Q: What does r2SCAN meta-GGA give for SiO2 [Ibam] (-1.2% biaxial strain in the (010) plane) (remark: without LO-TO splitting)?
A: The maximum zone-center phonon frequency (no LO-TO splitting) is 1237 cm^-1.
In experiments on unstrained SiO2 (P42/mnm), the highest zone-centre phonon is 966.2 cm⁻¹ (Raman).

Q: What does PET-OMat-S (machine-learned potential) give for MgO [P6_3mc, #186] (same cell size and shape as ZnO) (remark: without LO-TO splitting)?
A: The maximum zone-center phonon frequency (no LO-TO splitting) is 644 cm^-1.
Experimentally, unstrained MgO (rocksalt, Fm-3m) has a highest zone-centre phonon of 401 cm⁻¹ (powder, IR absorption).

Task: estimate the DFT (PBEsol) result for MgHg2Zn5Se8 [P3m1] (remark: without LO-TO splitting).
Answer: maximum zone-center phonon frequency (no LO-TO splitting) 319 cm^-1

Q: What does HSE06 hybrid DFT give for IrPS [P2_13, #198] (uniaxial strain ε = +3.6% along [001]) (remark: without LO-TO splitting)?
A: The maximum zone-center phonon frequency (no LO-TO splitting) is 482 cm^-1.